Computed values

beta-Ga2O3 (C2/m, No. 12), (100) slab, film thickness 17.7 Å by RPBE+D3 => E_vac − E_VBM 6.79 eV
Si2N2O (Cmc21), (010) surface, 5.5 Å film by PW91 => E_vac − E_VBM 6.40 eV
Al5PAs4 (R3m), (11-20) surface, 4.0 Å film by GGA-PBE => E_vac − E_VBM 5.70 eV
Al5P2As3 (I-4m2, No. 119), (100) slab, film thickness 4.0 Å by DFT-LDA => E_vac − E_VBM 5.86 eV
hexagonal diamond Si, (10-11) slab, 10.3-Å-thick slab passivated with hydrogen by HSE06@PBE => E_vac − E_VBM 4.98 eV
epsilon-GaSe, ultrathin sheet, thickness 1 layer by DFT-LDA => E_vac − E_VBM 6.08 eV [experimental value: GaSe (P-6m2): ionisation energy 5.4 eV (ultraviolet photoemission in ultrahigh vacuum)]
gray tin (Sn), (110) slab, 7.0-Å-thick slab passivated with hydrogen by r2SCAN+rVV10 => E_vac − E_VBM 4.84 eV
HfSn2SSe5 (Cm, No. 8), ultrathin sheet, thickness 1 layer by PBE+D3(BJ) => E_vac − E_VBM 5.83 eV
BiSbS3 (Cm), sheet, 1 layer by vdW-DF-cx (remark: doubtful) => E_vac − E_VBM 6.11 eV
tetragonal AgGaS2, (110) slab, film thickness 8.2 Å by HSE06@PBE => E_vac − E_VBM 6.81 eV
SnGePCl (Pmn21, No. 31), ultrathin sheet, 2-layer slab by DFT-LDA => E_vac − E_VBM 5.64 eV
HfSSe (P-3m1, No. 164), ultrathin sheet, thickness 1 layer by HSE03 (remark: doubtful) => E_vac − E_VBM 6.11 eV
Sn2SSe3 (Pc, No. 7), ultrathin sheet, thickness 1 layer by DFT-LDA (remark: doubtful) => E_vac − E_VBM 6.28 eV
CaHgF4 (Cmmm, No. 65), (010) slab, film thickness 11.1 Å by PBE+D3 => E_vac − E_VBM 7.10 eV
tetragonal LaOCl (P4/nmm), (100) surface, 12.4 Å film by GGA-PBE => E_vac − E_VBM 5.74 eV
In3GaN4 (R3m, No. 160), (11-20) slab, film thickness 6.9 Å by r²SCAN => E_vac − E_VBM 5.49 eV
Cs2Au2Br3Cl3 (Fmm2, No. 42), (110) slab, film thickness 4.0 Å by GGA-PBE (remark: doubtful: the k-mesh, or the interpolation on it, may be too coarse) => E_vac − E_VBM 5.94 eV
TlI, (110) film, about 15 Å thick, with K for the outermost Tl by HSE06@PBE => E_vac − E_VBM 5.34 eV
ε-In2S3, (10-11) slab, film thickness 11.0 Å by HSE06@PBE => E_vac − E_VBM 7.04 eV
In2SeS (P3m1, No. 156), ultrathin sheet, 4-layer slab by r2SCAN+D3(BJ) (remark: doubtful) => E_vac − E_VBM 5.76 eV
HfZrS4 (C2/m, No. 12), ultrathin sheet, 2-layer slab by DFT-LDA => E_vac − E_VBM 6.51 eV
zinc-blende SiGe, (110) slab, 4.0-Å-thick slab passivated with hydrogen by HSE06@PBE => E_vac − E_VBM 5.46 eV
wurtzite AlAs, (11-20) slab, film thickness 10.0 Å by PBE0@PBE => E_vac − E_VBM 6.22 eV [experimental value: AlAs (F-43m): ionisation energy 6 eV]
Ga2Al2SbAs3 (R3m, No. 160), (11-20) slab, film thickness 10.4 Å by PBE0 => E_vac − E_VBM 5.62 eV